First-principles data

DFT-HSE06 gives Hf2CoN2 (I4/mmm) a calculated band gap of 0.00 eV.

DFT-HSE06 predicts that Lu3AlO6 (lutetium aluminum oxide) (Cmc21) (+1.2% (100) biaxial strain) has a calculated band gap of 5.73 eV.

HSE06+D3 predicts that C4H6O2S2 (P-1) (pressurized to 3 GPa) has a calculated band gap of 3.69 eV.

r2SCAN+SOC predicts that CeCu2BiO2Se2 (P4mm) has a calculated band gap of 0.00 eV.

WC predicts that intermetallic MoGa (I41/amd) has a calculated band gap of 0.00 eV.

WC gives Cs2SeI6 (Fm-3m) a calculated band gap of 0.77 eV.

In the lab, CsF (Fm-3m) shows a band gap of 9.9 eV. PBE0 predicts that rock-salt CsF (Fm-3m) has a calculated band gap of 8.12 eV.

DFT-r2SCAN gives Fe2Co2Si (iron cobalt silicide) (R-3m) a calculated band gap of 0.00 eV.

DFT-HSE06 predicts that Eu2Pd2Ag (C2/c) has a calculated band gap of 0.00 eV.

DFT-r2SCAN predicts that intermetallic Co3Pt3Cu (Cm) (sheared by +6.75% between the [001] and [010] axes) has a calculated band gap of 0.00 eV.

In the lab, GeSb4Te7 (amorphous) shows an optical gap of 0.5 eV (film, optical transmission). B1WC gives trigonal GeSb4Te7 a calculated band gap of 0.78 eV.

PBEsol+DMFT predicts that intermetallic NiAg4Al5 (P3m1) (-3% (0001) biaxial strain) has a calculated band gap of 0.00 eV.

DFT-PBEsol predicts that intermetallic CrRh (Pmma) has a calculated band gap of 0.00 eV.

SCAN+rVV10 predicts that TeAs2 (P-3m1) (pressurized to 1 GPa) has a calculated band gap of 0.00 eV.

Experimentally, MgSiN2 (Pna21) has a band gap of 5.6 eV (X-ray emission and absorption). MN15 predicts that beta-NaFeO2-type MgSiN2 has a calculated band gap of 7.28 eV.

DFT-r2SCAN predicts that intermetallic Ni3Ir2Co5 (P3m1) (using the Ru3Ir2Co5 cell parameters) has a calculated band gap of 0.00 eV.

When AgAlO2 (R-3m) is measured, the optical gap is 3.6 eV (powder, diffuse reflectance). DFT-HSE06 predicts that alpha-AgAlO2 has a calculated band gap of 2.86 eV.

DFT-HSE06 predicts that 2H-SrNiO3 (-3% uniaxial strain parallel to [1-100]) has a calculated band gap of 3.11 eV.

DFT-HSE06 gives NaBaTiBiO6 (F-43m) (using the NaSrTiBiO6 cell parameters) a calculated band gap of 2.61 eV.

DFT-r2SCAN gives Na2LiCa6N3Se3 (C2/m) (+1.5% (100) biaxial strain) a calculated band gap of 1.15 eV.

In the lab, unstrained CaAl2S4 (Fddd) shows a band gap of 4.63 eV (single crystal, 300 K, optical energy gap). DFT-r2SCAN gives CaAl2S4 (calcium aluminum sulfide) (I422) (-1.6% uniaxial strain parallel to [100]) a calculated band gap of 4.01 eV.

evGW0@r2SCAN gives ordered BaTe0.5Se0.5 (P4/mmm) a calculated band gap of 2.17 eV.

LAK predicts that CsRbV2N4 (cesium rubidium vanadium nitride) (F-43m) has a calculated band gap of 0.97 eV.

r2SCAN+rVV10 predicts that AgZn2GaO4 (silver zinc gallium oxide) (Ama2) has a calculated band gap of 0.23 eV.

r2SCAN+D3(BJ) gives GeIF3 (Cmc21) (at 3 GPa) a calculated band gap of 3.12 eV.

DFT-r2SCAN predicts that Cu2SiSe3 (Cc) (-1.6% (010) biaxial strain) has a calculated band gap of 0.81 eV.

DFT-r2SCAN gives intermetallic Al2NiCu2 (I4/mmm) a calculated band gap of 0.00 eV.

PBEsol+DMFT gives Ta3Nb2CrC6 (tantalum niobium chromium carbide) (P3m1) (-1.5% uniaxial strain parallel to [1-100]) a calculated band gap of 0.00 eV.

When unstrained AuAl (monoclinic B31, P21/m) is measured, the band gap is 0 eV (metallic, no gap). r2SCAN+rVV10 gives intermetallic AuAl (P21/m) (+0.5% uniaxial strain parallel to [001]) a calculated band gap of 0.00 eV.

MS-B86bl gives InTe2 (indium telluride) (P-3m1) a calculated band gap of 0.00 eV.

MN12-SX gives K2CdZnF6 (Fm-3m) a calculated band gap of 5.36 eV.

DFT-HSE06 gives Ca4TiN4 (P-1) (-3% uniaxial strain along [001], other dimensions held) a calculated band gap of 2.58 eV.